Calculated properties

At the LDA level, Zn₄Ag₄Li (I4/mmm) shows a computed bandgap energy of 0.00 eV. At the PBEsol level, MoTi₂SiGe₅ (C2) shows an E_form of -0.46 eV/atom. According to PBEsol, RuTaHf₂ (P4/mmm) has a Debye temperature ΘD from the average sound velocity of 295.7 K. According to PBEsol, Al₄HfSc (F-43m) has a density of states within about 0.2 eV of the Fermi energy of 0.347 states/eV per atom, a G_Hill of 90.50 GPa, an E_Hill of 212.8 GPa, a C11 of 241.2 GPa, a C12 of 43.20 GPa and a C44 of 85.24 GPa. At the HISS level, Au₂Ag₅ (I4/mmm) shows a computed bandgap energy of 0.00 eV. According to PBEsol, NiIr₅Se₈ (F-43m) (same cell size and shape as Co₅NiSe₈) has a density of states within about 0.4 eV of the Fermi energy of 0.363 states/eV per atom. According to PBEsol, PbMgSSe (R3m) has a C13 of 46.39 GPa, a C33 of 104.0 GPa, a C44 of 41.68 GPa, a VRH Poisson's ratio of 0.280, an aggregate compressional wave velocity VP of 4.143 km/s and a transverse wave speed cT in a polycrystalline solid of 2.292 km/s. At the SCC-DFTB+LJ (tight binding) level, C₉H₅N (P-1) ((010) plane strained biaxially by +3%, remaining dimensions unchanged) shows a computed smallest direct gap of 3.719 eV. According to PBEsol, YCo3Ni2 (P6/mmm) (spins parallel) has a net magnetization of 0.77 μB/atom. According to PET-OMat-S (machine-learned potential), Ga₄N₂PAs (P3m1) (P3m1-ordered, unlike-pair fraction 10%) has an average volume per atom of 16.6 Å3/atom. At the HSE06 level, SrCaLa2Ag2Te6 (Pm) shows a lattice parameter along the a axis of 9.222 Å, a unit-cell edge length b of 4.399 Å, a cell parameter along the c axis of 9.898 Å, a mass density of 5.861 g/cm^3, an average nearest-neighbor distance ⟨dNN⟩ of 3.033 Å and a lattice angle β of the conventional cell of 101.9 deg. At the MS-PBEl level, AlFe₄Si₃ (P4/mmm) (-2.4% (100) biaxial strain) (remark: doubtful: the k-mesh, or the interpolation on it, may be too coarse) shows a density of states within about 0.2 eV of the Fermi energy of 0.247 states/eV per atom. In experiments on unstrained TiAl2 (Cmmm), the volume is 16.09 Å³/atom (diffraction). According to r2SCAN, TiAl2 (Cmmm) (+0.75% biaxial strain in the (100) plane) has an average volume per atom of 15.9 Å3/atom. At the PET-MAD-S 1.6 (machine-learned potential) level, NbW4Si3C8 (P3m1) shows an E_form of 0.24 eV/atom. According to HSE06, Ti₄SrBa₅O₁₄ (Amm2) (uniaxial [001] strain of -0.5%) has a computed smallest direct gap of 3.377 eV. According to rev-vdW-DF2, TlBa₂PCl₂ (P-6m2) (uniaxial [1-100] strain of -1.5%) (remark: without LO-TO splitting) has a highest Γ-point phonon frequency of 248 1/cm. According to PET-OMAD-S (machine-learned potential), Bi₂SnHg (Fm-3m) has an E_form of 0.06 eV/atom. According to PET-MAD-S 1.6+D3(BJ) (machine-learned potential), TeAsI (P3m1) has a K0 of 24 GPa. According to sX-LDA, BiAs₂Te₃ (P-3m1) (sheared by +2.4% between the [1-100] and [0001] axes) has a computed smallest direct gap of 0.187 eV. According to optB86b-vdW, GaLi₂Ba (R-3m) has an average volume per atom of 26.3 Å3/atom. Measurements on Li3N (P6/mmm) find a refractive index of 2.12 (at 589 nm). According to mTASK, Li₃N (trilithium nitride) (Pm-3m) has a threshold energy for strong absorption (10 per micrometer) of 3.318 eV, an optical reflectance for 589 nm light of 12.37 %, a n(589 nm) of 2.085, a k (589 nm) of 0.000, a n(193 nm) of 0.942 and a k (193 nm) of 0.552. According to r2SCAN, Zn₂AgHf (Fm-3m) has a density of states within about 0.2 eV of the Fermi energy of 0.428 states/eV per atom, a mean carrier speed at the Fermi energy of 5.645 10⁵ m/s, a G_Hill of 39.88 GPa, an E_Hill of 107.6 GPa, a C11 of 147.3 GPa and a C12 of 103.7 GPa. At the HSE06 level, Co₂W (C2/m) (pressurized to 12 GPa) shows a density of states within about 0.2 eV of the Fermi energy of 0.572 states/eV per atom. According to WC, TiIn₂RbCl₆ (R3) (+1.5% (0001) biaxial strain) has a density of states within about 0.2 eV of the Fermi energy of 0.693 states/eV per atom, an electron spin polarization in an energy window around EF of 100 % and a highest spin moment of any atom of 0.773 Bohr magnetons.